In2SeS [R3m, rhombohedral] by PBE+D3(BJ) => unit cell dimension a 3.957 Å, lattice parameter c 24.51 Å, mass density 5.106 g cm⁻³, mean NN distance 2.598 Å, mean interlayer d-spacing 8.170 Å
InGa5N6 [Cm, monoclinic], Sb at the N position (Sb_N) (site 1 of 6), on 1 of 18 sublattice sites by DFT (PBE) => unit cell dimension a 12.43 Å, length of lattice vector b 3.316 Å, lattice parameter c 7.962 Å, average bond length at the dopant site (4 nearest neighbors) 2.486 Å, ΔV_atom/V_atom 5.988 %
γ-GaSe [R3m, rhombohedral], Br at the Se position (Br_Se) (site 2 of 2), 12.5% Br doping, -1.5% biaxial strain in the (0001) plane by PBE+D3(BJ) => unit cell dimension a 3.717 Å, lattice parameter c 24.06 Å, average bond length at the dopant site (3 nearest neighbors) 2.702 Å, ΔV_atom/V_atom 0.015 %
YScAlN3 [P1, triclinic] by r2SCAN meta-GGA => unit cell dimension a 3.185 Å, length of lattice vector b 5.529 Å, lattice parameter c 8.405 Å
ZnIn2S4 [I41/amd, tetragonal] by DFT (PBEsol) => unit cell dimension a 7.488 Å, lattice parameter c 10.58 Å
tetragonal SiS2, As at the S position (As_S), doped with 25% arsenic by DFT (PBE) => unit cell dimension a 5.540 Å, lattice parameter c 9.283 Å, average bond length at the dopant site (2 nearest neighbors) 2.385 Å, ΔV_atom/V_atom 2.340 %
MoCrC2 [P63/mmc, hexagonal] by DFT (PBEsol) => unit cell dimension a 2.796 Å, lattice parameter c 10.87 Å
InAl4Sb5 [R3m] by DFT (PBE) => unit cell dimension a 4.465 Å, lattice parameter c 54.58 Å, mass density 4.397 g cm⁻³, mean NN distance 2.707 Å, shortest interatomic distance 2.683 Å
Ta2NbWO8 [Imm2, orthorhombic] by DFT (PBEsol) => unit cell dimension a 6.952 Å, length of lattice vector b 6.956 Å, lattice parameter c 5.714 Å, mass density 9.214 g cm⁻³, mean NN distance 1.993 Å, average distance from Ta to its 6 nearest neighbors 2.050 Å
Cu2S [P43212] by r2SCAN meta-GGA => unit cell dimension a 4.059 Å, lattice parameter c 10.60 Å, mass density 6.051 g cm⁻³, mean NN distance 2.272 Å, shortest interatomic distance 2.272 Å; vs experimental value: a = 3.996, c = 11.287 Å (diffraction), density = 5.93 g/cm³ (tetragonal, quenched high-pressure form, specific gravity)
BaMg2Tl [Fm-3m], Hg substituting for Tl, 1 in 8 by r2SCAN meta-GGA => unit cell dimension a 7.693 Å, average bond length at the dopant site (8 nearest neighbors) 3.229 Å, ΔV_atom/V_atom -0.808 %
Fe9CoPt2 [P2/m, monoclinic] by r2SCAN meta-GGA => unit cell dimension a 5.075 Å, length of lattice vector b 4.146 Å, lattice parameter c 7.149 Å
Y2ScInN4 [I4/mmm, tetragonal] by DFT (PBE) => unit cell dimension a 4.768 Å, lattice parameter c 9.589 Å
MnFe2Ni9 [P4/mmm, tetragonal], Co at the Ni position (Co_Ni) (site 1 of 4), doped with 5.56% cobalt by DFT (PBEsol) => unit cell dimension a 3.497 Å, lattice parameter c 10.47 Å, average bond length at the dopant site (12 nearest neighbors) 2.469 Å, ΔV_atom/V_atom -0.042 %
InAlP2 [P3m1, trigonal] by DFT (PBEsol) => unit cell dimension a 3.999 Å, lattice parameter c 6.586 Å
rhombohedral SbI3 [R-3, rhombohedral], Ge at the Sb position (Ge_Sb), -0.5% (0001) epitaxial strain, dopant fraction 1/8 by PBE+D3(BJ) => unit cell dimension a 7.356 Å, lattice parameter c 20.43 Å, average bond length at the dopant site (6 nearest neighbors) 2.909 Å, ΔV_atom/V_atom -0.674 %